DFT results

Crystal  Symmetry  Method  Remark  Result  measured
LiNO3  R-3c  BLYP  -  cell volume per atom 10.4 Å³/atom  -
K2Sn2S5  C2/c  rev-vdW-DF2  -  cell length a 11.103 Å; unit cell dimension b 7.728 Å; cell length c 11.655 Å; β 107.96 degrees  -
α-ThSi2-type LaSi₂  I4₁/amd, no. 141  hybrid DFT (HSE06)  -  cell length a 4.271 Å; cell length c 14.006 Å  a = 4.31 Å
Tl3TaS4  I-43m  r²SCANh  -  theoretical band-gap energy 3.39 eV  band gap = 2.7 eV (optical absorption edge)
HfAu3  Pmmn  AM05  -  cell volume per atom 17.4 Å³/atom  -
stibnite (S₃Sb₂)  -  DFT (LDA)  -  cell volume per atom 22.7 Å³/atom  volume = 24.37 Å³/atom (diffraction)
ZnSO4·7H2O  P212121  HSEsol  -  bulk elastic modulus 29 GPa  -
CoTiO3  R-3  hybrid DFT (HSE06)  -  high-frequency dielectric constant 5.12  electronic permittivity = 4.08 (ilmenite, single crystal, along c, 300 K, far-infrared reflectivity fit)
chalcopyrite CuGaS₂  -  vdW-DF2  -  bulk elastic modulus 59 GPa  bulk modulus = 97 GPa
LuSi  Cmcm, no. 63  B3LYP  -  cell volume per atom 20.6 Å³/atom  -
Rh₃Th₇  P6₃mc, no. 186  optB88-vdW  -  cell length a 10.046 Å; cell length c 6.299 Å  a = 10.028, c = 6.293 Å (diffraction)
LiH  Fm-3m  DFT (PBE)  of the electrons alone, at long wavelengths  optical refractive index 2.09; birefringence 0.000  refractive index = 1.9 (prism indices at 436-589 nm extrapolated to infinite wavelength)
Ba₃Cr₂O₈  R3̄m, no. 166  RPBE  -  cell length a 5.907 Å; cell length c 21.762 Å  a = 5.741, c = 21.389 Å (298 K, powder X-ray diffraction)
Br₂Mg  P3̄m1, no. 164  r²SCAN+D4  -  cell length a 3.836 Å; cell length c 6.342 Å  a = 3.82 Å (CdI2 type)
tiemannite (HgSe)  -  vdW-DF3-opt2  -  cell length a 6.199 Å  a = 6.074 Å (zinc blende)
AsK₃Nb₂Se₁₁  Cc, no. 9  BEEF-vdW  -  cell length a 15.289 Å; unit cell dimension b 13.440 Å; cell length c 10.189 Å; β 99.74 degrees  -
Mg2Pb  Fm-3m  r²SCAN+D4  -  formation energy per atom -0.19 eV per atom  formation enthalpy = -52.7 kJ/mol (fluorite, 298 K)
GdAg2  I4/mmm  r²SCAN+D4  -  cell volume per atom 21.5 Å³/atom  volume = 21.84 Å³/atom (diffraction)
CrB-type PdZr  -  r²SCANh  -  cell volume per atom 18.9 Å³/atom  -
C14 Mn₂Ti  -  HSEsol  -  formation energy per atom 0.07 eV per atom  formation enthalpy = -0.2997 eV/atom (298 K, drop calorimetry)
α-O₂Sb  -  B3LYP  -  cell length a 5.544 Å; unit cell dimension b 4.906 Å; cell length c 11.965 Å  a = 5.434, b = 4.809, c = 11.779 Å (single crystal, single-crystal X-ray diffraction, on the paper's own axes)
beta-K3AlF6  I4/m  DFT (PBEsol)  -  formation energy per atom -3.18 eV per atom  K3AlF6 (tetragonal, I41/a): formation enthalpy = -3326.3 kJ/mol (298 K)
B2 BrTl  -  DFT (r2SCAN)  -  C33 42.2 GPa; C44 8.6 GPa; C66 8.6 GPa  C44 = 7.54 GPa (single crystal)
Ru2VGe  Fm-3m  B3LYP  in its own antiferromagnetic order  magnetization M 0.00 μB per atom  -